Simulation summary

According to DFT (PBE), SnSSe (Cc) (under uniaxial strain of +0.8% in the [010] direction) has a computed band gap of 1.61 eV. As measured, SnSSe (alloy, P-3m1) has a band gap of 1.59 eV (nanostructure, diffuse reflectance).
According to HSE06 hybrid DFT, BaO (baria) (P4/nmm) (with the lattice vectors of PbO) has a computed band gap of 3.54 eV. Measurements on unstrained BaO (Fm-3m) find a band gap of 3.9 eV.
At the HSE06@PBE level, ZnInGaTe4 (C2) (under biaxial strain of -1.5% in the (001) plane) shows a computed band gap of 1.57 eV.
At the HSE06 hybrid DFT level, ScIn2N3 (Cmc21) (+1% uniaxial strain along [001]) shows a computed band gap of 2.53 eV.
At the DFT (PBEsol) level, BaSrTi2O6 (P4mm) (+3% biaxial strain in the (001) plane) shows a computed band gap of 1.68 eV. In experiments on Ba0.5Sr0.5TiO3 (alloy, Pm-3m), the optical gap is 3.96 eV (film).
According to HSE06 hybrid DFT, La2FeAlO6 (P4/mmm) has a computed band gap of 0.00 eV.
According to GW (G0W0 from PBE), W2Se3Te (P3m1) (remark: doubtful) has a computed band gap of 0.62 eV.
According to DFT (PBE), 4H-strontium manganese trioxide (P6_3/mmc) (remark: not the ground state) has a computed band gap of 0.42 eV. Experimentally, SrMnO3 (4H hexagonal perovskite, P63/mmc) has a band gap of 2.5 eV (film, UV-Vis transmission).
According to WC, Sr2RhO4 (distrontium rhodate) (I4/mmm) has a computed band gap of 0.00 eV.
At the PBE0 level, Pb2BiTaO6 (Pmm2) shows a computed band gap of 2.94 eV.
At the DFT (PBE) level, Cd2Hg3Se2Te3 (Imm2) (+3% biaxial strain in the (001) plane) shows a computed band gap of 0.00 eV.
At the DFT (PBEsol) level, KAg2PS4 (I-42m) shows a computed band gap of 1.14 eV. When KAg2PS4 (I-42m) is measured, the optical gap is 2.92 eV (at an unstated temperature, from a Tauc plot).
At the r2SCAN meta-GGA level, a 2D slab of SnSeTe shows a computed band gap of 0.38 eV.
At the r2SCAN meta-GGA level, HfZrO4 (hafnium zirconate) (P2_1/c) shows a computed band gap of 4.21 eV.
According to r2SCANh, Pb2TiZrO6 (P4/mmm) has a computed band gap of 3.39 eV.
According to HSE06 hybrid DFT, Ge3Si (C2/m) has a computed band gap of 1.00 eV.
At the GLLB-SC level, InGaAl2N4 (P3m1) (under uniaxial strain of -1% in the [1-100] direction) shows a computed band gap of 2.34 eV.
According to PBE0@PBE, K3Cl2Br (I4/mmm) has a computed band gap of 6.77 eV.
According to PBE0@PBE, SnPtS4 (C2/m) (under biaxial strain of +1% in the (100) plane) has a computed band gap of 1.69 eV.
At the DFT (PBEsol) level, Pb2SeSO6 (Pm) shows a computed band gap of 2.92 eV.
According to HSE06@PBE, Hf2ZrS6 (P-3m1) ((0001)-plane biaxial strain: -2.25%, cell clamped out of plane) has a computed band gap of 1.46 eV.
According to DFT (PBE), cubic hafnium(IV) oxide has a computed band gap of 4.02 eV. Experimentally, HfO2 (phase not stated) has a band gap of 5.68 eV (approximate value).
At the vdW-DF level, PbZn4Se5 (I4/mmm) (at 4 GPa) shows a computed band gap of 0.00 eV.
According to PBE0, Hf2ZrTiO8 (P-4m2) (+2.4% biaxial strain in the (001) plane, other dimensions held) has a computed band gap of 4.39 eV.
At the revPBE level, TiSiO4 (titanium orthosilicate) (C2) (+4.5% axial strain along [001] at fixed cross-section) shows a computed band gap of 3.41 eV.
According to HSE06 hybrid DFT, rock-salt BaS (Fm-3m) (+2% uniaxial strain along [001]) has a computed band gap of 3.16 eV. As measured, unstrained BaS (Fm-3m) has a band gap of 3.81 eV (an indirect gap, at an unstated temperature).
According to DFT (PBEsol), a sheet of Bi2Se3 has a computed band gap of 1.11 eV.
At the GW (G0W0 from LDA) level, KTaO3 (Pm-3m) (+1.6% biaxial strain in the (001) plane, other dimensions held) shows a computed band gap of 3.43 eV. Experimentally, unstrained KTaO3 (Pm-3m) has a band gap of 3.55 eV (295 K, spectroscopic ellipsometry).
According to B3LYP, CdIn2Se4 (I-42m) (at 1.5 GPa) has a computed band gap of 1.83 eV. In the lab, CdIn2Se4 (P-42m) at ambient pressure shows a band gap of 1.55 eV (photocurrent spectral response in a photoelectrochemical cell).
According to DFT (PBEsol), AlB2-type yttrium diboride (+1.5% axial strain along [1-100] at fixed cross-section) has a computed band gap of 0.00 eV. Measurements on unstrained YB2 (P6/mmm) find a band gap of 0 eV (metallic, no gap).
According to GW (G0W0 from PBEsol), InAlP2 (P-4m2) has a computed band gap of 2.17 eV. In experiments on In0.5Al0.5P (zincblende random alloy, F-43m), the smallest direct gap is 2.6 eV (film, low-temperature optical absorption).
At the HSE06@PBE level, BAl5N5P (P3m1) (under uniaxial strain of +1.6% in the [0001] direction) shows a computed band gap of 2.16 eV.